* monoclinic Mo1 N5 W4 (Cm, No. 8): revPBE theoretical band gap 0.0 eV
* gamma-P3N5 (Imm2): GGA-PBE theoretical band gap 2.5 eV [experiment: P3N5 (amorphous): optical gap = 5.1 eV (film, approximate value)]
* CoRuGeSi (P4mm), -3% biaxial strain in the (110) plane, other dimensions held: DFT-LDA theoretical band gap 0.0 eV
* Hf2ZrSnS8 (P2/m): r2SCAN+rVV10 theoretical band gap 0.2 eV
* rhombohedral Ga1 In1 N2 (R3m, No. 160): AM05 theoretical band gap 0.3 eV [experiment: In0.5Ga0.5N (alloy, wurtzite, P63mc): band gap = 1.75 eV (film, 295 K, optical absorption)]
* BiGa2N3 (Cm), on the lattice of InGa2N3: GGA-PBE theoretical band gap 0.4 eV
* wurtzite BN: HSE06@PBE theoretical band gap 6.6 eV [experiment: BN (phase not stated): band gap = 6.0 eV (indirect)]
* rhombohedral Sb (R-3m, No. 166), at 6 gigapascals: GGA-PBEsol (remark: doubtful) theoretical band gap 0.0 eV [experiment: Sb (amorphous) at ambient pressure: band gap = 0.1 eV]
* CaMnPb (P4/nmm), on the lattice of CaMnSn: LAK theoretical band gap 0.0 eV
* monoclinic As4 In5 P1 (Cm, No. 8), -1.5% equibiaxial strain in (001): HSEsol theoretical band gap 0.5 eV
* alpha-Ga2O3 (R-3c, No. 167): HSE theoretical band gap 4.1 eV [experiment: band gap = 5.1 eV (α, corundum)]
* monoclinic Bi4 O12 Ti3 (C2/m, No. 12), +0.8% equibiaxial strain in (001): r²SCAN theoretical band gap 2.1 eV [experiment: unstrained Bi4 O12 Ti3 (phase not stated): band gap = 2.9 eV (photocatalyst sample)]